Calculated properties

Ba₂Pb (Fm3̄m) | HSE06 with spin-orbit coupling | HSE06+SOC band gap: 0.08 eV | signed inversion gap at the HSE06 level (positive if normal, negative if inverted): 0.18 eV | topological bandgap E_g,topo (HSE06): 0.00 eV
InGaN₂ (Pna2₁) | HSE06 hybrid DFT | calculated band gap: 1.72 eV [experimental value: In0.5Ga0.5N (alloy, wurtzite, P63mc): band gap = 1.75 eV (film, 295 K, optical absorption)]
AlGeSi₂Te (R3̄m) | HSE06 hybrid DFT | calculated band gap: 1.38 eV
BS (R3m), carriers: electrons, per-atom: 0.05 | r2SCAN meta-GGA | r2SCAN superconducting T_c for n-type doping of 0.05 electrons/atom: 25.8 K | superconducting critical temperature T_c at an electron doping of 0.05 per atom (anisotropic theory, r2SCAN): 26.4 K | e-ph coupling parameter for 0.05 excess electrons per atom using the r²SCAN functional: 0.90 | logarithmic average phonon frequency ω_log at a doping of 0.05 electrons per atom in r2SCAN: 36.3 meV